First-principles data

At the AM05 level, MoNbSiTi in P4mm (lattice parameters set to TiNbMoGa values) shows a calculated bandgap energy of 0.00 eV.
At the r²SCAN level, Al5Ti3 in Pmm2 shows a density of states within about 0.2 eV of the Fermi energy of 0.824 states/eV per atom.
At the LDA level, scandium pyrosilicate in P2_1/c shows a calculated direct gap E_g,dir of 4.759 eV.
At the vdW-DF-cx level, MgAg2SiSe4 in I-42m shows a cell volume per atom of 25.5 Å^3/atom.
At the LDA level, AuBaSbTe3 in P2_1/m shows a calculated bandgap energy of 0.23 eV.
At the r²SCAN level, GeSi5 in Imm2 (+3% uniaxial strain along [001]) shows a cell volume per atom of 20.8 Å^3/atom.
At the PBEsol+D3 level, BaHgNaSb in F-43m shows an electron effective mass m* of 0.17 m_e.
According to PBEsol, Al2AuCuO4 in P-6m2 (SL with (m, n) = (1, 1)) has an ε_∞ (isotropic average) of 7.295, a mean κ_lat (T = 300 K) of 34.47 W/m-K, a phonon thermal conductivity κ_ph in the plane normal to c at 300 K of 40.09 W/m-K, a c-axis phonon thermal conductivity κ_ph at T = 300 K of 23.21 W/m-K, a mean κ_lat of the monoisotopic crystal at T = 300 K of 34.68 W/m-K and an isotropically averaged refractive index n(λ → ∞) of 2.701.
At the AM05 level, CoP2RuTi in I-4m2 (remark: doubtful: it includes the strain energy of another functional's geometry) shows an enthalpy of formation of -0.77 eV per atom.
At the optB88-vdW level, BaSr3O4 in Pm-3m shows a lowest q = 0 optical phonon frequency ν_opt (minus sign if imaginary) of 90.44 cm^-1.
According to PBEsol, MoSi2Ti5 in P-4m2 has an elastic stiffness constant C33 of 299.4 GPa, an elastic stiffness constant C44 of 47.06 GPa, a Voigt-Reuss-Hill Poisson ratio ν_VRH of 0.327, a longitudinal sound velocity v_l (polycrystalline) of 6.631 km/s, a S-wave velocity of the polycrystalline material of 3.360 km/s and a Θ_D (elastic) of 456.3 K.
According to rigid-ion Morse (force field), rock-salt CaO in Fm-3m (at 12 GPa) has a cell volume per atom of 12.6 Å^3/atom. When CaO (Fm-3m) at ambient pressure is measured, the volume is 13.97 Å³/atom (293 K, diffraction).
At the vdW-DF-cx level, CaO4Ru in I4_1/a (biaxial ε_∥ = -0.5%, (001) plane) shows a largest local magnetic moment (spin contribution) of 0.931 μB.
At the PBEsol level, clausthalite (lead monoselenide) shows a cell volume per atom of 28.4 Å^3/atom. When it is measured, the volume is 28.71 Å³/atom (diffraction).
According to PBEsol, alpha′-digallium trisulfide in Cc (ε_[010] = -1.5%, uniaxial) has a lowest q = 0 optical phonon frequency ν_opt (minus sign if imaginary) of 66.98 cm^-1.
According to PET-OMat-S (machine-learned potential), AuIn2Zr in P4/mmm has a lowest q = 0 optical phonon frequency ν_opt (minus sign if imaginary) of 53.98 cm^-1.